Computed values

RS-DDH gives cubic Ba2HfO6Pt (Fm-3m) a calculated band-gap energy of 3.59 eV.

LMBJ gives CaIn2P2 (R-3m) a calculated band-gap energy of 1.06 eV.

hybrid DFT (HSE06) gives KInO2 (P63/mmc) a calculated band-gap energy of 3.70 eV.

PBEsol+D3 predicts that zinc-blende GaN (F-43m) (+0.75% uniaxial strain along [111]) has a calculated band-gap energy of 1.71 eV. Experimentally, unstrained GaN (zincblende, F-43m) has a band gap of 3.3 eV (0 K).

hybrid DFT (HSE06) predicts that tetragonal As2Ga2InP (I-4m2) has a calculated band-gap energy of 1.18 eV.

PBEsol+DMFT predicts that tetragonal O6TaVZr (P42nm) (on the lattice of VRuTaO6) has a calculated band-gap energy of 1.24 eV.

HSE06+D3(BJ) predicts that rhombohedral As2STe2 (R-3m) has a calculated band-gap energy of 0.92 eV.

DFT (r2SCAN) gives monoclinic GaIn4N6Y (C2/m) (on the lattice of ScIn4GaN6) a calculated band-gap energy of 0.80 eV.

DFT (LDA) predicts that rhombohedral Al4Ba3O9 (R-3m) has a calculated band-gap energy of 4.11 eV.

HISS gives rhombohedral SnTe (R-3m) (+1.5% biaxial strain in the (0001) plane) a calculated band-gap energy of 0.00 eV. Experiment gives unstrained SnTe (rock-salt, Fm-3m) a band gap of 0.3 eV (0 K, direct).

hybrid DFT (HSE06) predicts that CdHfO3 (R-3) has a calculated band-gap energy of 4.62 eV.

WC predicts that rhombohedral Ge3Hf3N8 (R-3m) has a calculated band-gap energy of 1.30 eV.

hybrid DFT (HSE06) predicts that tetragonal BMg3N3 (P4/mmm) (started as P4/mmm) has a calculated band-gap energy of 1.18 eV.

TASK gives tetragonal CdSnTe4Tl2 (I-42m) a calculated band-gap energy of 0.70 eV.

r2SCAN+SOC gives C54 Al2Ru (+1% biaxial strain in the (100) plane) (remark: doubtful: the gap is so narrow that the bands may be crossed or inverted) a calculated band-gap energy of 0.08 eV. When unstrained Al2Ru (Fddd) is measured, the band gap is 0.3 eV (polycrystal, 95% dense, Arrhenius fit of resistivity above 500 K).

hybrid DFT (HSE06) gives wurtzite CdO (+3% biaxial strain in the (10-10) plane) a calculated band-gap energy of 1.03 eV. In experiments on unstrained CdO (Fm-3m), the optical gap is 2.1 eV (mostly optical data, may exceed electronic gap).

HISS+SOC gives tetragonal AuYZr2 (P4mm) a calculated band-gap energy of 0.00 eV.

hybrid DFT (HSE06) predicts that Cs2AgPBr6 (Fm-3m) has a calculated band-gap energy of 1.19 eV.

hybrid DFT (HSE06) gives orthorhombic Ga3MgZn2 (Cmmm) a calculated band-gap energy of 0.00 eV.

DD-RSH-CAM gives rock-salt CaO (+3% uniaxial strain along [110], other dimensions held) a calculated band-gap energy of 6.88 eV. Experiment gives unstrained CaO (Fm-3m) a band gap of 7.0 eV.

LDA+SOC gives orthorhombic GeLa2Pd (Amm2) a calculated band-gap energy of 0.00 eV.

SCAN gives trigonal AlInMo2O8 (P-3m1) a calculated band-gap energy of 3.37 eV.

WC predicts that Cr3Ge (Pm-3n) (-1.5% biaxial strain in the (111) plane) has a calculated band-gap energy of 0.00 eV. As measured, unstrained Cr3Ge (A15, Pm-3n) has a band gap of 0 eV (a metal, no gap).

DFT (r2SCAN) predicts that BaPdZnAl (R3m) has a calculated band-gap energy of 0.00 eV.